DFT results

Mg6TiSe8 (Fm-3m) | SevenNet-l3i5 (machine-learned potential) | volume 21.9 Å³/atom
KCsSb$_3$ (Fmmm, orthorhombic) | DFT (PBEsol) | lowest optical phonon at the zone centre (negative if imaginary) 30.58 cm⁻¹
Cu2ZnPbSe3Te (Cm) | MVS | density of states within about 0.2 eV of the Fermi level 0.188 states/eV per atom
MnN (manganese mononitride) (I4/mmm, tetragonal), (100) biaxial strain, ε = -2% | mBEEF | density of states within about 0.4 eV of the Fermi level 0.306 states/eV per atom | largest spin moment on one atom 3.367 μB [experiment: unstrained MnN (theta-MnN, tetragonally distorted NaCl type, I4/mmm): ordered moment 3.3 μB (for Mn, 300 K, neutron powder diffraction)]
Mg$_2$BaSi$_2$O$_7$ (C2/c, monoclinic), +4.5% (001) biaxial strain, out-of-plane dimension fixed | DFT (PBEsol) | lowest optical phonon at the zone centre (negative if imaginary) 23.58 cm⁻¹
cubic barium titanate, pressurized to 12 GPa | DFT (PBEsol) (remark: doubtful) | hole mass (harmonic mean over directions) 1.058 m_e
MgPd5Ga2 (I4/mmm), on the lattice of MgPd5Cd2 | DFT (PBEsol) | density of states within about 0.2 eV of the Fermi level 0.389 states/eV per atom | shear modulus (Hill average) 36.12 GPa | Young's modulus (Hill average) 96.80 GPa | elastic constant C11 149.1 GPa | elastic constant C12 62.50 GPa | elastic constant C13 90.94 GPa
TiMo3As8 (Pm) | PET-MAD-S 1.6 (machine-learned potential) | bulk modulus 119 GPa
RaCd2P2 (P-3m1) | PET-MAD-S 1.6 (machine-learned potential) | shear modulus (Hill average) 24.38 GPa | Young's modulus (Hill average) 62.83 GPa | elastic constant C11 85.19 GPa | elastic constant C12 30.71 GPa | elastic constant C13 25.99 GPa | elastic constant C33 112.2 GPa
VHf (Pm$\bar{3}$m, cubic), parallel (FM) spin order | OFR2 (remark: doubtful) | volume 18.3 Å³/atom
C5H13N3O3 (P-1), +1% biaxial strain in the (001) plane | PET-OMat-S+D3(BJ) (machine-learned potential) | volume 9.0 Å³/atom [experiment: unstrained C5H13N3O3 (P-1): volume 9.02 Å³/atom (120 K, diffraction)]
Ni$_3$Te$_4$ (R$\bar{3}$m, rhombohedral) | vdW-DF2 | formation energy -0.10 eV/atom
ScKS$_2$ (P6$_3$/mmc, hexagonal) | DFT-LDA | static dielectric constant 14.0
C$_5$H$_5$NTe$_3$ (P$\bar{1}$, triclinic) | HSE06+D3(BJ) | electron effective mass 1.28 m_e
CrTi$_3$C$_4$ (Cmmm, orthorhombic) | HSE06 hybrid DFT | density of states within about 0.2 eV of the Fermi level 0.152 states/eV per atom | spin polarisation near the Fermi level 46.33 % | largest spin moment on one atom 2.312 μB
SnCaCs$_2$O$_4$ (P2/m, monoclinic) | r2SCAN meta-GGA | hole mass (harmonic mean over directions) 1.261 m_e
In$_2$Pu (Cmmm, orthorhombic), (100) biaxial strain, ε = +1.5% | r2SCAN meta-GGA (remark: not the ground state; doubtful: it relaxed to a cell whose proportions differ from the given one's by over 8%) | volume 26.4 Å³/atom
AgAuBr$_5$ (C2/m, monoclinic) | r2SCAN meta-GGA | mean distance to the nearest neighbour 2.488 Å | lattice constant a 12.36 Å | lattice constant b 5.186 Å | lattice constant c 7.829 Å | β of the conventional cell 111.4 ° | mean distance from the Br site to its first shell of neighbours 2.496 Å
C18H10Cl2O2S2 (P-1) | rVV10 | volume 10.9 Å³/atom [experiment: volume 11.20 Å³/atom (130 K, diffraction)]
Ni5Al6 (Immm), +2% biaxial strain in the (001) plane, other dimensions held | vdW-DF-cx | density of states within about 0.4 eV of the Fermi level 0.410 states/eV per atom
Sn$_2$CaS$_3$ (P$\bar{3}$m1, trigonal) | HSE06 hybrid DFT | calculated smallest direct gap 0.893 eV | shear modulus (Hill average) 34.06 GPa | Young's modulus (Hill average) 85.77 GPa | elastic constant C11 100.3 GPa | elastic constant C12 32.30 GPa | elastic constant C13 43.61 GPa
AlB5N5As (P-6m2) | DFT-LDA (remark: doubtful: it includes the strain energy of another functional's geometry) | formation energy -0.16 eV/atom
InSb3S3Te3 (Pm) | evGW0@r2SCAN | calculated band gap 0.37 eV
Au$_9$PdAg$_2$ (C2/m, monoclinic) | r2SCAN meta-GGA | density of states within about 0.4 eV of the Fermi level 0.290 states/eV per atom
C$_6$H$_8$N$_2$ (P2$_1$/c, monoclinic), pressurized to 1.5 GPa | PET-MAD-S 1.6+D3(BJ) (machine-learned potential) (remark: without LO-TO splitting) | highest zone-center phonon 3155 cm-1
MgIrNiGa (F-43m) | DFT-LDA | volume 13.0 Å³/atom
MoTa$_2$Ge$_2$Si$_4$ (C2, monoclinic) | r2SCAN meta-GGA | lattice constant a 4.770 Å | lattice constant b 8.361 Å | lattice constant c 6.598 Å | density 9.030 g/cm³ | mean distance to the nearest neighbour 2.565 Å | β of the conventional cell 90.12 °
Co$_3$Cr (P6$_3$/mmc, hexagonal) | DFT (PBEsol) | volume 10.1 Å³/atom
Cd$_3$HgSe$_2$Te$_2$ (R3m, rhombohedral), (10$\bar{1}$0) biaxial strain, ε = -1% | DFT (PBEsol) | energy relative to the unstrained cell 1.233 meV/atom | mean in-plane stress, positive in tension -0.632 GPa
AlTlO$_2$ (Ima2, orthorhombic) | r2SCANh | calculated smallest direct gap 3.830 eV
LiGe$_2$P$_3$ (Cc, monoclinic) | r2SCAN meta-GGA | formation energy -0.22 eV/atom
RuMo$_2$Nb$_3$ (Cmmm, orthorhombic), (001) biaxial strain, ε = +1.5% | r2SCAN meta-GGA | lattice constant a 4.586 Å | lattice constant b 13.79 Å | lattice constant c 6.338 Å | density 9.470 g/cm³ | mean distance to the nearest neighbour 2.780 Å | shortest distance from Ru to its first shell of neighbours 2.783 Å